First-principles data

K₆AsBi (P6̄m2), (101̄0) in-plane biaxial strain of +1% by hybrid DFT (HSE06) => cell volume per atom 42.2 A^3/atom
InGaSe₃ (R3m) by r2SCAN+D3(BJ) => cell volume per atom 23.5 A^3/atom
NiCuAl₄ (P3m1) by DFT-PBEsol => cell volume per atom 13.9 A^3/atom
Pb₃Hg₄Se₂Te₅ (R3m) by DFT (r2SCAN) => cell volume per atom 38.5 A^3/atom
MnIrCoAl (P4/nmm) by PET-OMat-S (machine-learned potential) => cell volume per atom 13.0 A^3/atom
K₂SrTa₂O₇ (I4/mmm) by DFT-PBEsol => cell volume per atom 14.3 A^3/atom; vs experiment: volume = 14.42 Å³/atom (diffraction)
CaMg₅As₄ (P3̄m1), (0001) in-plane biaxial strain of +1% by DFT (LDA) => cell volume per atom 21.6 A^3/atom
Mg4Sc2N (I4/mmm) by DFT-PBEsol => cell volume per atom 20.6 A^3/atom
HfPtAu₇ (Imm2) by SevenNet-0 (machine-learned potential) => cell volume per atom 18.0 A^3/atom
Ag₃VSSe₃ (R3m) by HSE12s => cell volume per atom 30.3 A^3/atom
Mg3PbZn2S6 (P1) by PET-OMAD-S (machine-learned potential) => cell volume per atom 21.9 A^3/atom
CsIF (I4/mmm) by hybrid DFT (HSE06) => cell volume per atom 35.1 A^3/atom
Ca₃YNP₂ (Immm), -0.75% uniaxial deformation along [001] by DFT (r2SCAN) => cell volume per atom 22.2 A^3/atom
LaCu₂AsP (Cmcm) by DFT (r2SCAN) => cell volume per atom 17.9 A^3/atom
C₁₀H₈N₂S₂ (P2₁/c), at p = 0.5 GPa by r2SCAN+D4 => cell volume per atom 10.2 A^3/atom; vs experiment: C10H8N2S2 (P21/c) at ambient pressure: volume = 10.94 Å³/atom (153 K, diffraction)
ZrTiPd₂Si₂ (R3m), (112̄0) in-plane biaxial strain of +2.4% by r2SCAN+rVV10 => cell volume per atom 18.1 A^3/atom